Al13Os4 (C2/m), uniaxial [100] strain of -1.5% by PBE → D(E) averaged from about 0.4 eV below to about 0.4 eV above E_F 0.259 states/eV per atom, E(ε) − E(0) 2.464 meV per atom, uniaxial stress (+ tensile, − compressive) -3.430 GPa
GaInTe2 (R3m) by PET-MAD-S 1.6+D3(BJ) (machine-learned potential) → formation enthalpy -0.43 eV atom⁻¹
GeHf2O8Si (Cmm2), [001], [100] shear strain component = +5.4% by GLLB-SC → m_h* (harmonic average over directions) 3.058 m_e
MgO2Zn (R-3m) by PBE (remark: doubtful: it includes the strain energy of another functional's geometry) → ΔE relative to Cm 39.10 meV per atom
GaN4Sc3 (P4/mmm), cell parameters taken from Sc3InN4 by HSEsol → computed bandgap energy 1.35 eV
Br4ClCs5 (I4/m) by PET-OMat-S (machine-learned potential) → cell volume per atom 49.4 Å^3/atom
Cs2MnSnTe4 (Fddd), uniaxial [010] strain of +2.4% by PBE → cell volume per atom 44.7 Å^3/atom; vs experimental value: unstrained Cs2MnSnTe4 (Fddd): volume = 41.67 Å³/atom (diffraction)
ScInAl2O6 (R3) by HSE06 → computed bandgap energy 5.21 eV
Re4S4SeTe3 (Pm) by PBE+D3(BJ) → cell volume per atom 20.1 Å^3/atom
ZrNbMoN3 (P21/m) by PBE → D(E) averaged from about 0.4 eV below to about 0.4 eV above E_F 0.210 states/eV per atom
ScAsO4 (I-4) by PBEsol (remark: doubtful) → m_h* (harmonic average over directions) 3.341 m_e
Al2BiLaO6 (P4_2/mcm) by PBEsol → average electron effective mass 0.46 m_e